{"formula": "TlBaLaF6", "sg": "P-6", "xc": "r2SCAN", "remark": "without LO-TO splitting", "highest phonon wavenumber at q = 0 (without LO–TO splitting) [cm-1]": 386}
{"formula": "ZrMnSi", "sg": "Pnma", "xc": "PBE", "enthalpy of formation [eV per atom]": -0.70}
{"formula": "CaZrAs", "sg": "I4/mmm", "xc": "r2SCAN+rVV10", "mass per unit volume [g/cm3]": 4.97, "cohesion energy [eV per atom]": 4.79, "N(EF) [per eV per atom]": 0.663}
{"formula": "cubic LiZnSb", "xc": "r2SCAN+rVV10", "volume [Å³/atom]": 21.0}
{"formula": "NiSbSe", "sg": "P213", "xc": "r2SCAN", "mass per unit volume [g/cm3]": 7.59, "energy relative to the most stable decomposition products [meV/atom]": -15, "cohesion energy [eV per atom]": 3.55, "N(EF) [per eV per atom]": 0.46}
{"formula": "SeBr4", "sg": "I-42m", "xc": "r2SCAN+D4", "theoretical band-gap energy [eV]": 1.77}
{"formula": "β1-Mg3In", "xc": "r2SCAN", "enthalpy of formation [eV per atom]": -0.11}
{"formula": "Th2NiC2", "sg": "I4/mmm", "xc": "PBEsol", "phonon-limited temperature coefficient of resistivity α (300 K) [% per K]": 0.44}
{"formula": "PtS", "sg": "P4_2/m", "xc": "r2SCAN+D4", "magnetic moment [μB per atom]": 0.00}
{"formula": "ordered PdIn0.5Al0.5", "sg": "Fm-3m", "case": "wavelength: 633, thickness: 10", "xc": "PBEsol", "minimum plasma energy over polarizations [eV]": 8.05, "second-largest principal plasma energy ħω_p as a fraction of the largest": 1, "hyperbolic window width ΔE [eV]": 0.00, "polarization contrast in reflectance at 633 nm [points]": 0}
{"formula": "antiperovskite La3InN", "xc": "PBEsol", "ρ(300 K) for 8 nm × 8 nm wire [μΩ·cm]": 48.7}
{"formula": "Ta3O7F", "sg": "Cmm2", "xc": "HSE06+D3", "theoretical minimum direct band gap [eV]": 4.66, "mass per unit volume [g/cm3]": 8.58}
{"formula": "KCu7Se8", "sg": "I-4m2", "xc": "r2SCAN", "volume [Å³/atom]": 21.3}
{"formula": "La5Ge3C", "sg": "P6_3/mcm", "xc": "r2SCAN+rVV10", "volume [Å³/atom]": 27.0}
{"formula": "La3PdBr3", "sg": "I4_132", "xc": "a learned potential, quasi-harmonic to first order, on a structure that the potential relaxed and DFT didn't", "linear thermal expansion coefficient αc at 300 K calculated with a machine learning interatomic potential [10⁻⁶/K]": 12.8}
{"formula": "RbNa2Ag3Sb2", "sg": "R-3m", "case": "temperature: 300", "xc": "Boltzmann equation in PET-MAD, on a structure that the potential relaxed and DFT didn't", "mean phonon thermal conductivity κph at 300 K from the Peierls-Boltzmann equation with a learned interatomic potential [W/m·K]": 0.65, "largest principal value of the lattice thermal conductivity tensor at 300 K (machine learning interatomic potential, phonon BTE) [W/m·K]": 0.67, "lowest directional lattice thermal conductivity at 300 K from the Boltzmann transport equation with a machine-learning interatomic potential [W/m·K]": 0.60, "ratio of largest to smallest principal lattice thermal conductivity at 300 K from the phonon Boltzmann equation with a machine-learnt potential": 1.12, "directionally averaged lattice thermal conductivity κL of the isotopically pure crystal at 300 K from the phonon BTE with an ML potential [W/m·K]": 0.65, "mean relative phonon linewidth at 300 K (BTE, machine-learning potential) [%]": 4.4}
{"formula": "ThRuPN", "sg": "P4/nmm", "xc": "PET-MAD, quasi-harmonic to first order (on a structure that the potential relaxed and DFT didn't)", "αL (directional avg., 300 K, ML potential) [10⁻⁶/K]": 7.8, "average linear CTE (300–1000 K, MLIP) [10⁻⁶/K]": 8.4, "mean Grüneisen constant at 300 K using a machine-learned force field": 1.16, "αa(300 K) from a machine-learned interatomic potential [10⁻⁶/K]": 8.1, "b-axis CTE at 300 K (ML potential) [10⁻⁶/K]": 8.1, "linear thermal expansion coefficient αc at 300 K calculated with a machine learning interatomic potential [10⁻⁶/K]": 7.2}
{"formula": "NiOsBe2", "sg": "Fm-3m", "xc": "r2SCAN", "magnetic moment [μB per atom]": 0.00}
{"formula": "rhombohedral perovskite LaGaO3", "xc": "HSE06", "volume [Å³/atom]": 11.8, "lab value": "volume 11.91 Å³/atom (diffraction)"}
{"formula": "BeBP2", "sg": "P-4m2", "xc": "r2SCAN", "enthalpy of formation [eV per atom]": -0.26}
{"formula": "Zr5Os3N", "sg": "P6_3/mcm", "xc": "a learned potential, quasi-harmonic to first order, on a structure that the potential relaxed and DFT didn't", "αL (directional avg., 300 K, ML potential) [10⁻⁶/K]": 7.7, "average linear CTE (300–1000 K, MLIP) [10⁻⁶/K]": 8.1, "mean Grüneisen constant at 300 K using a machine-learned force field": 2.00, "MLIP-predicted isochoric thermal pressure coefficient at 300 K [MPa/K]": 4.49, "αa(300 K) from a machine-learned interatomic potential [10⁻⁶/K]": 8.2, "b-axis CTE at 300 K (ML potential) [10⁻⁶/K]": 8.2}
{"formula": "Na3Hg6Sn4F23", "sg": "P1", "xc": "HSE06", "theoretical band-gap energy [eV]": 3.43}
{"formula": "Cs3H(SH)2", "sg": "P4/n", "xc": "HSE06", "theoretical band-gap energy [eV]": 3.96}
{"formula": "Li3TaS4", "sg": "P-43m", "xc": "r2SCAN+rVV10", "enthalpy of formation [eV per atom]": -1.29}